First-principles data

| Compound | Space group | Case | Theory | Remark | Result | measured |
|---|---|---|---|---|---|---|
| Bi2CaO6Zr | R3, no. 146 | at 4.5 GPa | GGA-PBEsol | - | lowest Γ-point phonon frequency excluding acoustic modes (imaginary reported as negative) 89.16 cm⁻¹; mean high-frequency relative permittivity 5.894; static refractive index n(0) averaged over directions 2.428; birefringence (ne − no) -0.089 | - |
| LaNi3Rh2 | Cmmm, no. 65 | - | LDA (VWN) | - | density of electronic states g(E) within roughly 0.2 eV on either side of the Fermi level 1.086 states/eV per atom | - |
| AlCo2NbNiTi | C2/m, no. 12 | - | DFT-LDA | doubtful: it includes the strain energy of another functional's geometry | Ti2Co2NiAl–Nb2Co2NiAl mixing energy (Cmmm endmembers as reference) 26.94 meV/atom | - |
| HfMnAu4 | P4/mmm | - | vdW-DF | doubtful: it includes the strain energy of another functional's geometry | formation energy per atom -0.28 eV/atom | - |
| Ag2Au2Br3Cl5 | P1, no. 1 | - | PBEsol+D3 | - | mh* (harmonic average over directions) 1.388 m_e | - |
| KLiS | P4/nmm, no. 129 | - | GGA-PBEsol | - | crystallographic density Dx 2.057 g/cm^3; mean nearest-neighbor separation 2.727 Å; lattice constant a 4.271 Å; c-axis lattice parameter 6.911 Å; average K-site bond length (14 nearest neighbors) 3.384 Å | a = 4.318, c = 6.962 Å (X-ray diffraction) |
| Co2Si | P-62m | - | AM05 | - | density of electronic states g(E) within roughly 0.2 eV on either side of the Fermi level 0.986 states/eV per atom; degree of spin polarisation around EF -47.54 %; highest spin magnetic moment among all atomic sites 0.977 μB | - |
| Al2AsIn2PSb2 | Fmm2, no. 42 | -2% uniaxial strain parallel to [100] | r²SCAN | - | calculated band-gap energy 0.40 eV | - |
| BiIn2S6Sb | Pmn2_1, no. 31 | - | PET-OMAD-S (machine-learned potential) | without LO-TO splitting | highest optical phonon frequency at Γ 310 cm⁻¹ | - |
| Co2CuZr2 | Immm, no. 71 | - | HSE | - | lowest Γ-point phonon frequency excluding acoustic modes (imaginary reported as negative) 140.9 cm⁻¹ | - |
| CsI6LaTl2 | R3, no. 146 | - | WC | - | formation energy per atom -1.44 eV/atom | - |
| Cs4ZnSb2 | R-3m | on the lattice of Fr4ZnSb2 | HSE | - | calculated smallest valence-to-conduction band gap at the same k-point 1.483 eV | - |